Computed values

Au2SnSb (space group P-6m2) was studied in PET-OMat-S (machine-learned potential), where its average volume per atom equals 24 Å^3/atom.

Within r2SCAN, Pt3Co7 intermetallic (space group Amm2, no. 38) (remark: doubtful: it includes the strain energy of another functional's geometry) is found to have a formation enthalpy of -0.1 eV atom⁻¹.

NiAgCu6 intermetallic (space group Pmm2, no. 25) ((010) in-plane biaxial strain of +2%) was studied in r2SCAN, where its density of states N(E) averaged over approximately E_F ± 0.2 eV equals 0.374 states/eV per atom, its E_strain equals 8.395 meV atom⁻¹ and its average in-plane stress (tensile positive) equals 5.218 GPa.

Within PBEsol, wolframite-type indium orthovanadate ((100) in-plane biaxial strain of +1%) (remark: doubtful) is found to have an electron band mass of 2.37 m_e.

Within PBEsol, Al5PSb4 (space group R3m) (+1.5% biaxial strain in the (0001) plane, other dimensions held) (remark: doubtful: the gap is so narrow that the bands may be inverted) is found to have an electron band mass of 0.11 m_e.

Within HSE06+D3(BJ), ZnAl2GeO6 (space group P-3m1, no. 164) is found to have a theoretical E_g^dir of 0.638 eV.

Within r2SCAN, orthorhombic SiS2 (space group Ibam) is found to have a theoretical bandgap energy of 3.3 eV.

Within LDA (VWN), manganese lead oxide (MnPb3O8) (space group R-3m, no. 166) is found to have a maximum local spin moment of 2.573 Bohr magnetons.

Within MACE-MPA-0 (machine-learned potential), Co2NiPtAl4 intermetallic (space group Pmm2, no. 25) is found to have a bulk elastic modulus of 185 GPa.

Experiment gives unstrained Al4SiC4 (hexagonal wurtzite-type Al4SiC4, P63mc) a band gap of 2.5 eV (phase modulated spectroscopic ellipsometry). Al4SiC4 (space group P63mc, no. 186) ((0001) in-plane biaxial strain of -2%) was studied in LDA, where its theoretical bandgap energy equals 1.0 eV.

Within LDA, LiZnIn intermetallic (space group C2/m, no. 12) (remark: doubtful: it includes the strain energy of another functional's geometry) is found to have a formation enthalpy of -0.2 eV atom⁻¹.

Within sX-LDA, Li2ScInS4 (space group P2221) is found to have a theoretical E_g^dir of 3.349 eV.

Within PBEsol, KGaSiS4 (space group C2, no. 5) is found to have a formation enthalpy of -0.9 eV atom⁻¹.

Pb2BeSTe2 (space group I4/mmm, no. 139) was studied in PBEsol, where its formation enthalpy equals -0.1 eV atom⁻¹.

WTa2S2Te4 (space group P3m1, no. 156) was studied in LDA, where its density of states N(E) averaged over approximately E_F ± 0.2 eV equals 0.948 states/eV per atom.

Sc4RuPd2Zn (space group R-3m) was studied in TM (remark: doubtful: the k-mesh, or the interpolation on it, may be too coarse), where its density of states N(E) averaged over approximately E_F ± 0.2 eV equals 0.566 states/eV per atom.

Within HSE06, tetragonal zircon BiVO4 (space group I41/amd) (-0.8% biaxial strain in the (100) plane) is found to have a theoretical E_g^dir of 3.817 eV, an E_strain of 1.921 meV atom⁻¹ and an average in-plane stress (tensile positive) of -2.462 GPa.

Within PBEsol, hafnium cobalt vanadium silicide (Hf3Co2V2Si5) (space group Pmm2, no. 25) is found to have a net magnetic moment μ of 0.0 Bohr magnetons per atom.

titanium nitride (Ti4N3) (space group I4/mmm, no. 139) (under 2.5 GPa pressure) was studied in GFN1-xTB (tight binding), where its average volume per atom equals 10 Å^3/atom.

Within LDA, IrCuAl6 intermetallic (space group P-6m2, no. 187) is found to have a density of states N(E) averaged over approximately E_F ± 0.2 eV of 0.340 states/eV per atom.

Within sX-LDA, barium strontium oxide (BaSrO4) (space group C2/m, no. 12) (under 16 GPa pressure) is found to have a theoretical E_g^dir of 3.997 eV and a median ħω of optical transitions of 12.07 eV.

Within PET-OMAD-S (machine-learned potential), Ni2GeSi (space group P21/m, no. 11) ((001) in-plane biaxial strain of +1%) is found to have an average volume per atom of 13 Å^3/atom.

Within r2SCAN, Y2Co3RhB4C2 (space group C222) is found to have an a-axis lattice constant of 5.043 Å, a lattice parameter b of 10.39 Å, a unit-cell edge length c of 5.044 Å, a calculated density of 6.595 g/cm3 and an average nearest-neighbor distance of 1.869 Å.

Within PET-OMat-S (machine-learned potential), CrTa4NbSi6 (space group P2/m) is found to have a formation enthalpy of 0.0 eV atom⁻¹.

Within r²SCAN+D3(BJ), C34H28N4 (space group C2/m) (at 3 GPa) is found to have a frequency of the lowest Γ-point optical mode (negative values denote imaginary frequencies) of 24.26 1/cm.

Within PBEsol, tin(II) sulfide (space group P63/mmc, no. 194) (under 1.5 GPa pressure) is found to have a density of states N(E) averaged over approximately E_F ± 0.2 eV of 0.220 states/eV per atom, a Fermi-surface average of v_F of 6.978 10⁵ m/s and an enthalpy relative to the rock-salt phase of 77.90 meV atom⁻¹.

Within HSE06, Sr2Cu2O5 (space group Pbam) (-3% uniaxial strain along [001]) (remark: doubtful) is found to have a theoretical bandgap energy of 0.8 eV.

Experiment gives unstrained Fe3Sn (P63/mmc) an ordered moment of 2.2 μB (for Fe, saturation magnetisation). Fe3Sn intermetallic (space group P63/mmc, no. 194) (+0.5% uniaxial deformation along [1-100]) was studied in HISS (remark: doubtful: the cells may be in different spin or electronic states, so their differences needn't come from the stated change), where its maximum local spin moment equals 3.011 Bohr magnetons.

titanium(IV) selenide (space group P63mc, no. 186) ((0001) in-plane biaxial strain of -2%) was studied in r²SCAN+rVV10, where its density of states N(E) averaged over approximately E_F ± 0.2 eV equals 0.276 states/eV per atom.

zirconium hafnium aluminum nitride (Zr4HfAlN6) (space group C2/m, no. 12) was studied in HSE06, where its average volume per atom equals 13 Å^3/atom.

Within PBEsol, CoW intermetallic (space group Pm-3m, no. 221) (remark: not the ground state) is found to have an average volume per atom of 13 Å^3/atom.

Within LDA, hafnium nickel germanide (HfNi6Ge6) (space group P6/mmm, no. 191) ((0001) in-plane biaxial strain of -1.5%) is found to have a density of states N(E) averaged over approximately E_F ± 0.4 eV of 0.594 states/eV per atom.